DFT results

With DFT-r2SCAN, we obtain for α-Li$_5$GaO$_4$ (evaluated at temperature T = 600 K) a lattice component of thermal conductivity (κ$_l$) of 3.2 W/m·K, a lattice thermal conductivity without isotope scattering of 3.2 W/m·K, a lattice thermal conductivity at a crystallite size of 100 nm of 2.7 W/m·K, a thermal diffusivity of the lattice of 0.81 mm²/s, a ρc_v of 4.01 MJ/(m³ K) and a C$_v$-weighted anharmonic phonon linewidth as % of frequency of 5.7.
Calculations on Al$_2$(SeO$_3$)$_3$ (P6$_3$/m, hexagonal) (evaluated at temperature T = 300 K) with DFT-r2SCAN yield a κ$_L$ along a of 3.1 W/m·K, a κ$_{ph}$ ∥ b of 3.1 W/m·K and a lattice thermal conductivity κ$_l$ in the c direction of 12 W/m·K.
With r²SCAN+rVV10, we obtain for Ba$_2$GeTe$_5$ (Cm, monoclinic) (evaluated at temperature T = 300 K) a lattice component of thermal conductivity (κ$_l$) of 0.39 W/m·K, a lattice thermal conductivity without isotope scattering of 0.39 W/m·K, a lattice thermal conductivity at a crystallite size of 100 nm of 0.35 W/m·K, a thermal diffusivity of the lattice of 0.36 mm²/s, a ρc_v of 1.07 MJ/(m³ K) and a C$_v$-weighted anharmonic phonon linewidth as % of frequency of 6.8.
Calculations on BiSiTe$_3$ (R-3, rhombohedral) (evaluated at temperature T = 300 K) with r²SCAN+rVV10 yield a lattice component of thermal conductivity (κ$_l$) of 2.1 W/m·K, a lattice thermal conductivity without isotope scattering of 2.1 W/m·K, a lattice thermal conductivity at a crystallite size of 100 nm of 1.3 W/m·K, a thermal diffusivity of the lattice of 1.8 mm²/s, a ρc_v of 1.17 MJ/(m³ K) and a C$_v$-weighted anharmonic phonon linewidth as % of frequency of 1.6. In the lab, it shows a thermal conductivity of 1.01 W/(m K) (polycrystal, 310 K, less the electrons' part).